Calculated properties

| formula | space group | case | theory | result | lab value |
|---|---|---|---|---|---|
| MoO6Y2 | P2/c | - | r2SCAN+U | density 5.51 g/cm³; energy above competing phases 8 meV/atom | - |
| Ba2O7PtSi2 | P-42_1m | - | hybrid DFT (HSE06) | calculated band gap 3.51 eV | - |
| BaGeHfN3Sc3 | Cmcm | - | DFT (r2SCAN) | density 6.01 g/cm³; energy above competing phases 89 meV/atom; cohesive energy 5.92 eV/atom; states at Fermi level 0.24 per eV per atom | - |
| LiO4TiV | Imma | - | DFT (r2SCAN) | density 3.91 g/cm³; cohesive energy 6.08 eV/atom | - |
| Ni2PPt | Cmcm | - | DFT (LDA) | volume 11.5 Å³/atom | - |
| 1T-HfS2 | - | - | evGW0 | calculated band gap 2.45 eV | band gap = 2.01 eV (CdI2-type layered hexagonal, single crystal, 300 K, optical absorption) |
| Cd5Hg5S8Te2 | P2_1 | neutral Cd vacancy (V_Cd), Cd-rich | DFT (r2SCAN) | formation energy 3.34 eV | - |
| As2MgO6 | C2/c | (1 1 0) facet | DFT (r2SCAN) | surface energy 0.61 J/m2 | - |